First-principles data

r2SCAN predicts that monoclinic Zr5Re in C2/m, No. 12 has a volume of 21.5 Å³/atom.

Experimentally, Al2O3 (R-3c) has a volume of 8.48 Å³/atom (diffraction). r2SCAN+rVV10 gives corundum (Al2O3) a volume of 8.5 Å³/atom.

r2SCAN gives ZrGeSi in P-6m2 a volume of 17.8 Å³/atom.

HSE06 gives Ag2ZnSnTeS3 in Cm a volume of 25.2 Å³/atom.

r2SCAN predicts that orthorhombic Ag5Si2 in Cmcm, No. 63 has a volume of 17.4 Å³/atom.

r2SCAN gives tetragonal Cu6ZnFe2Sn3S12 in I-4, No. 82 a volume of 19.8 Å³/atom.

r2SCAN+rVV10 predicts that tetragonal Nd2Ni2In in P4/mbm, No. 127 has a volume of 21.2 Å³/atom.

r2SCAN predicts that tetragonal Ag2CdSiTe4 in I-42m, No. 121 has a volume of 31.6 Å³/atom.

r2SCAN gives monoclinic LaAsO3 in P21/m, No. 11 a volume of 14.2 Å³/atom.

optB86b-vdW gives HfNbTe4 in P-3m1 a volume of 27.8 Å³/atom.

Measurements on NiSi (Pnma) find a volume of 12.09 Å³/atom (diffraction). r2SCAN predicts that MnP-type NiSi has a volume of 11.9 Å³/atom.

r2SCAN predicts that hexagonal ordered Zr0.5Ti0.5Pt3 in P63/mmc, No. 194 has a volume of 15.7 Å³/atom.

HSE06 predicts that tetragonal ordered Mg0.25Hg0.5Cd0.25Te in I-4, No. 82 has a volume of 34.9 Å³/atom.

r2SCAN gives monoclinic PrAu9Zn3 in C2/m, No. 12 a volume of 18.0 Å³/atom.

PBEsol predicts that orthorhombic LaPdSn in Pnma, No. 62 has a volume of 23.6 Å³/atom.

Experiment gives MnF2 (P42/mnm) a volume of 13.11 Å³/atom (diffraction). r2SCAN gives rutile-type MnF2 a volume of 13.0 Å³/atom.

optB88-vdW gives cubic Hf3Ni3Sb4 in I-43d, No. 220 a volume of 18.8 Å³/atom.

Experimentally, Na2CuP (Cmcm) has a volume of 20.05 Å³/atom (diffraction). r2SCAN+rVV10 gives orthorhombic Na2CuP in Cmcm, No. 63 a volume of 19.1 Å³/atom.

r2SCAN predicts that HfRuSi in P-62m has a volume of 15.5 Å³/atom.

r2SCAN predicts that Ni5Zn2Ge in I4/mmm has a volume of 11.3 Å³/atom.

In the lab, Zr3Al (Pm-3m) shows a volume of 21.18 Å³/atom (diffraction). r2SCAN predicts that D019 Zr3Al has a volume of 21.1 Å³/atom.

In experiments on CsErZnTe3 (Cmcm), the volume is 35.01 Å³/atom (153 K, diffraction). r2SCAN+rVV10 gives orthorhombic CsErZnTe3 in Cmcm, No. 63 a volume of 35.0 Å³/atom.

r2SCAN+U predicts that Bi2CoMnO6 in C2/c has a volume of 11.9 Å³/atom.

r2SCAN predicts that monoclinic CaMg2F6 in C2/m, No. 12 has a volume of 13.1 Å³/atom.

HSE06 predicts that monoclinic Dy2MgTiO6 in P21/c, No. 14 has a volume of 11.2 Å³/atom.

r2SCAN gives tetragonal BaPd2Cd9 in I41/amd, No. 141 a volume of 22.1 Å³/atom.

PBEsol gives tetragonal Pd3Pt2 in I4/mmm, No. 139 a volume of 14.7 Å³/atom.

r2SCAN predicts that CsSbTeO6 in Imma has a volume of 14.9 Å³/atom.

r2SCAN gives orthorhombic Ti4CO in Imma, No. 74 a volume of 12.6 Å³/atom.

HSE06 predicts that orthorhombic ZnGeAsP in I212121, No. 24 has a volume of 21.4 Å³/atom.

r2SCAN predicts that cubic Rb2KAlF6 in Fm-3m, No. 225 has a volume of 16.2 Å³/atom.

Measurements on FeB2 (P6/mmm) find a volume of 8.12 Å³/atom (diffraction). PBEsol gives FeB2 in Pnma a volume of 7.0 Å³/atom.